Cr$_7$Ir (I4/mmm, no. 139) by SevenNet-0 (machine-learned potential) => volume 12.1 Å³/atom
PdSb$_2$ (Pnnm, no. 58) by SCAN+rVV10 => volume 23.3 Å³/atom [measured: PdSb2 (Pa-3): volume 22.45 Å³/atom (diffraction)]
PbSe$_2$ (Fd$\bar{3}$m, no. 227) by PBEsol => volume 26.9 Å³/atom
La$_2$GaNiB$_2$N$_2$ (P$\bar{4}$m2, no. 115) by LDA => volume 13.0 Å³/atom
TiCu2Al (Fm-3m) by LDA => volume 12.8 Å³/atom [measured: volume 13.66 Å³/atom (diffraction)]
Hf$_4$CN (Cmmm, no. 65) by PBEsol => volume 15.5 Å³/atom
RbMg$_4$P$_2$Bi (P4/mmm, no. 123) by PET-OMat-S (machine-learned potential) => volume 28.0 Å³/atom
AgAuBr$_4$ (C2/c, no. 15) by SevenNet-0+D3(BJ) (machine-learned potential) => volume 27.3 Å³/atom
InAl3N4 (Pm) by r2SCAN => volume 11.6 Å³/atom
anti-CdI2-type Ti$_2$O (P$\bar{3}$m1, no. 164) by PBEsol => volume 11.9 Å³/atom
GaAl3SbAs3 (P3m1) by PET-OMat-S+D3(BJ) (machine-learned potential) => volume 24.3 Å³/atom
RuPt (Pm$\bar{3}$m, no. 221) by PET-MAD-S 1.6 (machine-learned potential) => volume 14.6 Å³/atom
VPdNi$_2$Ge$_2$ (P4mm, no. 99), under an applied pressure of 15 GPa by PBEsol => volume 12.2 Å³/atom
SrCaI$_4$ (P2/m, no. 10), (100) biaxial strain, ε = -1% by r2SCAN+D3(BJ) => volume 42.6 Å³/atom
SrCuSi (P4/nmm, no. 129) by PBEsol => volume 21.0 Å³/atom
SnPt$_2$S$_2$Se$_4$ (C2/m, no. 12) by HSE06+D3(BJ) => volume 20.3 Å³/atom